Calculated properties

tetragonal ordered GeS0.5Se0.5 (I41/amd); optB88-vdW; calculated bandgap energy: 0.15 eV [experiment: GeS0.5Se0.5 (alloy, Pnma): band gap = 1.28 eV (optical absorption)]
rhombohedral SrZnNBr (R-3m); DD-PBE0; calculated bandgap energy: 2.46 eV
ScW2B6 (P6/mmm); LAK; calculated bandgap energy: 0.00 eV
tetragonal Ag2Bi2O2SSe (P4mm); HISS+SOC; calculated bandgap energy: 1.21 eV